| compound | symmetry | system | functional | calculated band gap [eV] | measured |
|---|---|---|---|---|---|
| RuRhCo2 | P3m1, #156 | - | DFT-PBEsol | 0.0 | - |
| rhombohedral KNbO3 | R3m, #160 | - | DFT-PBEsol | 2.4 | - |
| Sr3Si2P4 | C2/c, #15 | lattice fixed to that of Sr3Si2As4 | DFT-PBEsol | 1.0 | - |
| Sr2RuSnO6 | I4/m, #87 | at 5 GPa | DFT-PBE | 0.0 | - |
| PbO | Cmce | - | HSE06@PBE | 2.6 | PbO (tetragonal alpha-PbO, P4/nmm): band gap = 1.9 eV (optical measurement) |
| MgZn5Se3Te3 | P3m1 | - | DFT-PBEsol | 0.7 | - |
| LaYAu2Bi4 | P4mm, #99 | +2% [100] uniaxial strain, lateral dimensions fixed | DFT-PBEsol | 0.0 | - |
| ordered Sc0.25Ga0.25Al0.5N | Cm, #8 | -4.5% [010] uniaxial strain, lateral dimensions fixed | DFT-PBEsol | 3.0 | - |
| Ge5C3 | P-43m, #215 | under uniaxial strain of +2% in the [001] direction | DFT-PBEsol | 0.0 | - |
| ordered ThNBr0.5Cl0.5 | P21/m, #11 | -1.5% equibiaxial strain in (001) | PBE0 | 4.3 | - |
| PbZrO3 | Amm2, #38 | -3% equibiaxial strain in (100) | RPBE | 2.7 | - |
| CaFe2O4-type CaCo2O4 | - | - | DFT-HSE06 | 3.5 | - |
| TaIr3O8 | Cmmm, #65 | under uniaxial strain of -1.5% in the [001] direction | DFT-PBE | 0.0 | - |
| ordered Mg0.25Cd0.25Zn0.5O | Pm, #6 | - | optB88-vdW | 0.9 | - |
| Bi4AsO4I | C2/m, #12 | +1.5% [001] uniaxial strain, lateral dimensions fixed | DFT-PBEsol | 0.0 | - |
| SbTaH8 | Pmmm, #47 | - | DFT-r2SCAN | 0.0 | - |
| Hg2GeSe4 | I-4, #82 | +1% equibiaxial strain in (100) | HSE06@PBE | 1.2 | unstrained Hg2GeSe4 (I-4): band gap = 1.17 eV (powder, UV-vis diffuse reflectance) |
| Ti5VO10 | Amm2, #38 | - | DFT-PBE | 0.0 | - |
| ordered Ga0.5Al0.5As0.5Sb0.5 | P3m1, #156 | under uniaxial strain of +2.4% in the [1-100] direction | PBE+D3 | 0.0 | - |
| Sc2TiAlO6 | P4/mmm | - | optB88-vdW | 0.0 | - |
| ordered Hg0.5Cd0.5S | P4/mmm, #123 | lattice fixed to that of HgZnS2 | DFT-PBEsol | 0.0 | - |
| MnFeO3 | R3c, #161 | at 3 GPa | DFT-PBEsol | 0.0 | - |
| KCdI3 | Pm-3m, #221 | at 4 GPa | DFT-PBEsol | 0.0 | - |
| rhombohedral LaAlO3 | R-3c, #167 | +2% equibiaxial strain in (0001) | LDA (VWN) | 4.0 | unstrained LaAlO3 (perovskite, R-3c): band gap = 5.6 eV |